Calculated properties

Ru3CrSi2 [P4/mmm, #123]
functional: r2SCAN
volume: 13 Å³/atom

Ga5MgO8 [F-43m, #216]
functional: r2SCAN
interband ε2 (3 eV): 0.56
interband ε2 (5 eV): 0.12

HfVP3O12 [R3c, #161]
functional: r2SCAN
volume: 14 Å³/atom

Rb4As2O7 [C2, #5]
functional: r2SCAN
calculated band gap: 4.3 eV

C12H14O2S [P-1, #2]
functional: r2SCAN+rVV10 shifted to the HSE06 gap
refractive index at long wavelengths: 1.78
electronic permittivity: 3.18
refractive index at 589 nm: 1.83
birefringence at long wavelengths: 0.295
birefringence at 589 nm: 0.346
Abbe number: 23

Ta2InBiO8 [P-1, #2]
functional: r2SCAN
electron mass (at 8° from [1−1−1]): 1.2 m_e
electron mass (at 14° from [101]): 3.3 m_e
electron mass (at 21° from [11−1]): 3.6 m_e

WCuO4 [P2_1/c, #14]
functional: r2SCAN
electron mass (along c): 0.39 m_e
electron mass (along b): 1.4 m_e
electron mass (normal to the bc plane): 6.8 m_e

eta-Al2NiTi3N
functional: r2SCAN
energy of formation: -1.0 eV/atom

C17H9F4N [P-1, #2]
functional: r2SCAN+rVV10
distance to the next valence band: 0.26 eV

RbMgAuTe2 [Cmme]
functional: r2SCAN+rVV10
mean electron mass: 0.42 m_e

CrPSe3S [C2/m, #12]
functional: r2SCAN+rVV10
Neel temperature: 18 K
mean field temperature: 103 K
Curie Weiss temperature: 103 K
magnon bandwidth: 38 meV

Ga2CoLa6 [P-62m, #189]
functional: r2SCAN
width of hyperbolic range: 0.00 eV
mean interband ε2 from 800 to 2500 nm: 59

PuY3K4Se8 [R-3m, #166]
functional: r2SCAN+rVV10
magnetisation: 0.13 T

LuKFr2Cl6 [Fm-3m, #225]
functional: r2SCAN + spin-orbit coupling
valence spin splitting: 0.00 meV
valence spin splitting coefficient α: 0.00 eV Å
conduction spin splitting: 0.00 meV
conduction spin splitting coefficient α: 0.00 eV Å

Ir3Hf2Mg2 [R-3m, #166]
functional: r2SCAN
plasma frequency: 4.13 eV
rms Fermi velocity: 4.86 ×10⁵ m/s
resistivity times mean free path: 15.0 ×10⁻¹⁶ Ω m²
lowest plasma frequency: 3.26 eV
highest plasma frequency: 4.51 eV
resistivity times mean free path along best axis: 13.0 ×10⁻¹⁶ Ω m²

WO3 [P6_3cm, #185]
functional: r2SCAN shifted to the HSE06 gap
onset of direct absorption at 1 per μm: 4.10 eV
calculated onset above band gap: 0.79 eV
onset of direct absorption at 10 per μm: 4.54 eV
direct absorption at 589 nm: 0.00 per μm
efficiency of an ideal solar cell 0.5 μm thick by direct absorption: 0.2 %

Rb2PaB2O6 [R-3m, #166]
functional: r2SCAN
quadrupole coupling size (B): 2.60 MHz
highest NQR line (B): 1.30 MHz
field gradient Vzz (O): -5.84 ×10²¹ V/m²
field gradient's asymmetry (O): 0.78
quadrupole coupling size (O): 3.62 MHz
highest NQR line (O): 0.992 MHz

Rb8Sb2Po [Immm, #71]
functional: r2SCAN+rVV10
mean Bader basin volume (Rb): 33.1 Å³
mean Bader basin volume (Sb): 73.7 Å³
mean Bader basin volume (Po): 75.0 Å³

YTiFe4 [F-43m]
functional: r2SCAN
remark: metallic, and in good metals electrons carry most of the heat
bulk over shear modulus: 1.78
longitudinal sound speed: 5.61 km/s
transverse sound speed: 3.18 km/s
mean sound speed: 3.54 km/s
Debye temperature: 426 K
minimum lattice thermal conductivity: 1.1 W/(m K)

Ag2RbPSe3S [Cm, #8]
functional: r2SCAN+rVV10
electron density of states mass: 0.20 m_e
effective density of conduction states at 300 K: 2.3e+18 per cm³
distance to the next conduction band: 1.95 eV
hole mass: 0.53 m_e
hole density of states mass: 0.52 m_e
effective density of valence states at 300 K: 9.3e+18 per cm³

KNbO3 [Pm-3m]
functional: r2SCAN shifted to the HSE06 gap
refractive index at long wavelengths: 2.26
electronic permittivity: 5.11
refractive index at 589 nm: 2.37
Abbe number: 14
onset of direct absorption at 1 per μm: 3.54 eV
calculated onset above band gap: 0.72 eV
experiment: electronic permittivity 4.69; KNbO3 (Amm2): refractive index 2.3

C14H26CdN2O14S2 [P-1, #2]
functional: HSE06
calculated least direct gap: 3.61 eV
calculated band gap with spin-orbit coupling: 3.39 eV

BaBiO3 [C2/m]
functional: r2SCAN
colour CIELAB (L*): 48
colour CIELAB (a*): 15
colour CIELAB (b*): 11
colour CIELAB (C*): 18

TiMnRb2S4 [Fddd, #70]
functional: r2SCAN+rVV10
distance to the next valence band of its spin: 0.17 eV

Sn23Co6Ho7 [P-3m1, #164]
functional: r2SCAN
states at Fermi level with spin-orbit coupling: 0.27 per eV per atom

SnPd2Sr2 [Fdd2, #43]
functional: r2SCAN
colour CIELAB (L*): 78
colour CIELAB (a*): 3
colour CIELAB (b*): 7
colour CIELAB (C*): 8

PtLuSi [Pnma, #62]
functional: r2SCAN
mean Bader basin volume (Lu): 13.7 Å³
mean Bader basin volume (Pt): 24.4 Å³
mean Bader basin volume (Si): 15.0 Å³

Ti6CSb [R-3, #148]
functional: r2SCAN
states at Fermi level with spin-orbit coupling: 0.53 per eV per atom

Pt2PdNb [Pmmn, #59]
functional: r2SCAN
energy of formation: -0.7 eV/atom

PdNa2S2 [Cmc2_1, #36]
functional: HSE06
calculated least direct gap: 2.59 eV
calculated band gap with spin-orbit coupling: 2.03 eV

U3KO9 [Cmmm, #65]
functional: r2SCAN+U shifted to the HSE06 gap
onset of direct absorption at 1 per μm: 4.01 eV
calculated onset above band gap: 1.20 eV
onset of direct absorption at 10 per μm: 4.15 eV
direct absorption at 589 nm: 0.00 per μm
efficiency of an ideal solar cell 0.5 μm thick by direct absorption: 1.1 %

VNb [Pm-3m, #221]
functional: r2SCAN
energy of formation: 0.0 eV/atom